Crystal & Symmetry & System & Functional & Remark & Result & experimental value \\
\hline
wurtzite InSb & P63mc & (11-20) surface, 6.9 Å film & r2SCAN meta-GGA & - & mean distance to the nearest neighbour 2.825 Å; distance between the film's outermost nuclei 5.133 Å; shortest distance between two atoms 2.807 Å & - \\
WSSe & P$\bar{3}$m1, #164 & 2D form, 4-layer slab & HSE06@PBE & - & electron affinity 3.32 eV & - \\
alpha-gallium oxide & - & (0001) face, film thickness 9.0 Å & PBE+D4 & - & computed smallest direct gap 2.962 eV & bulk Ga2O3 (α (corundum), R-3c): smallest direct gap 5.3 eV \\
H2CrO2 & Cmc21 & - & rVV10 & not the ground state; doubtful: the gap is so narrow that the bands may be inverted & hole mass (harmonic mean over directions) 3.097 m_e & - \\
MgScGaO$_4$ & R3m, #160 & (11$\bar{2}$0) face, film thickness 6.6 Å & DFT (PBE) & doubtful: it includes the strain energy of another functional's geometry & surface energy 1.15 J/m² & - \\
Si$_2$GeO$_6$ & C222, #21 & - & vdW-DF-cx & - & computed band gap 4.41 eV & - \\
TaWS$_2$Se$_2$ & P3m1, #156 & neutral tungsten monovacancy, 24-site supercell, all Δμ = 0 relative to the elemental phases & PET-MAD-S 1.6 (machine-learned potential) & doubtful: it includes the strain energy of another functional's geometry & formation energy 4.55 eV & - \\
Sn$_3$ZnO$_4$ & Amm2, #38 & 2D form, 2-layer slab & PBE+D3 & - & mean electron effective mass 0.48 electron masses & - \\
FeCo$_3$Ni$_3$Ge & P4mm, #99 & substitutional aluminum on the iron site, substitution level 1/4 & DFT (PBEsol) & - & lattice constant a 3.516 Å; lattice constant c 6.981 Å; mean distance from the doped site to its 12 nearest neighbours 2.485 Å; change in volume per atom 0.433 % & - \\
CaF2 & Fm-3m & neutral F vacancy, 24-atom cell & HSE06@PBE & - & computed widest gap near the Fermi level 6.888 eV; computed gap between filled and empty levels 1.413 eV; net spin moment of the cell 1 μB; largest spin moment on one atom 0.029 μB & undoped CaF2 (Fm-3m): band gap 12.0 eV \\
t-platinum dibismuthide & - & substitutional germanium on the bismuth site (site 2 of 3), substitution level 1/18 & DFT (PBEsol) & - & substitution energy 0.24 eV & - \\
NbWS$_2$Se$_2$ & - & 2D form & r2SCAN meta-GGA & - & work function 5.97 eV & - \\